DFT results

r²SCAN run on Cu3PS2Se2 in C2, #5, [100], [010] shear strain component = +2.25% finished: ΔE vs. the undeformed cell = 1.385 meV atom⁻¹, stress in shear = 1.052 GPa
mBJ run on AlSbFe2O6 in R3, #146 finished: calculated energy band gap = 0.48 eV
GGA-PBE run on Cu2NiAl in F-43m, #216, using the Cu2NiSn cell parameters finished: N(E) within ~0.2 eV of E_F = 0.468 states/eV per atom, Fermi velocity averaged over the Fermi surface = 7.440 10⁵ m/s, largest on-site spin moment = 0.000 Bohr magnetons
rev-vdW-DF2 run on CrGaS2Cl2 in Pmm2, #25, using the CrGaS2Br2 cell parameters finished: magnetic moment = 0.50 μB per atom
PET-MAD-S 1.6 (machine-learned potential) run on SiSn in P-3m1, #164 finished: incompressibility = 55 GPa
SevenNet-l3i5 (machine-learned potential) run on SnSiO4 in C2, #5, using the GeSiO4 cell parameters finished: lowest zone-center optical phonon frequency (negative if imaginary) = 36.22 1/cm
GGA-PBEsol run on marcasite-type FeP2 in Pnnm finished: cell volume per atom = 12.3 Å³ per atom
GGA-PBEsol run on Zr3Nb2O10 in C2/m, -1.6% uniaxial strain along [100] finished: cell volume per atom = 10.5 Å³ per atom
AM05 run on TaAl2 in P6222, #180, P = 8 GPa finished: N(E) within ~0.2 eV of E_F = 0.673 states/eV per atom
GGA-PBEsol run on L12 PdPt3, [110], [001] shear strain component = +3.6% finished: N(E) within ~0.2 eV of E_F = 1.764 states/eV per atom, ΔE vs. the undeformed cell = 5.024 meV atom⁻¹, stress in shear = 3.314 GPa
GGA-PBE run on GdPt2AgZn2 in Imm2, -2.4% biaxial strain in the (001) plane finished: cell volume per atom = 17.2 Å³ per atom
r²SCAN run on HfSnS4 in P-3m1, #164, under biaxial strain of +2.4% in the (0001) plane finished: calculated energy band gap = 1.16 eV
HSE run on CoNbS4, freestanding sheet, uniaxially strained by +1.5% along a shortest lattice vector (remark: doubtful: the step to a band edge, which was taken from another method's bands, may not hold here) finished: VBM depth below vacuum = 6.18 eV
PBE+D3(BJ) run on PbSnO2 in P4mm, #99, +2% [001] uniaxial strain finished: length of lattice vector a = 3.911 Å, unit cell dimension c = 4.955 Å, density = 7.843 g/cm3, average nearest-neighbor distance = 2.256 Å, shortest bond length from Sn to its first coordination sphere = 2.222 Å, first-shell Sn bond distance (max.) = 2.222 Å
PBEsol0 run on YScGaN3 in P3m1, #156, under biaxial strain of +1.5% in the (0001) plane finished: calculated min. direct gap = 3.738 eV
GGA-PBEsol run on Ca4Al2TaNbO12 in I4/mmm, #139 (remark: doubtful) finished: conduction-band effective mass = 0.40 m0
HSE run on MgHgSeTe in R3m, #160 finished: calculated min. direct gap = 0.901 eV
r²SCAN run on Ba3YNiO6 in R-3c, #167 finished: largest on-site spin moment = 1.080 Bohr magnetons
GGA-PBE run on ZnWO4 in P2/c, #13, under biaxial strain of -2% in the (100) plane finished: cell volume per atom = 11.2 Å³ per atom [observed: unstrained ZnWO4 (P2/c): volume 11.03 Å³/atom (diffraction)]
HSE06@PBE run on tetragonal perovskite SrZrO3, uniaxially strained by +1.6% along [001], zero transverse strain finished: calculated energy band gap = 5.45 eV
GGA-PBEsol run on vacancy-ordered double perovskite Rb2SnCl6, -3% [110] uniaxial strain (remark: doubtful) finished: harmonic average of the effective mass of holes over crystal directions = 1.346 m0
vdW-DF-cx run on Zr2Mo3C3Sn2 in P3m1, #156 finished: N(E) within ~0.2 eV of E_F = 0.657 states/eV per atom
GFN1-xTB (tight binding) run on Bi2Te3 in R-3m, #166 finished: lowest zone-center optical phonon frequency (negative if imaginary) = 46.07 1/cm
SevenNet-0 (machine-learned potential) run on BaSrHf2O6 in Amm2, #38, under biaxial strain of -1% in the (001) plane finished: ΔE vs. the undeformed cell = 2.972 meV atom⁻¹, average in-plane stress (tensile positive) = -3.332 GPa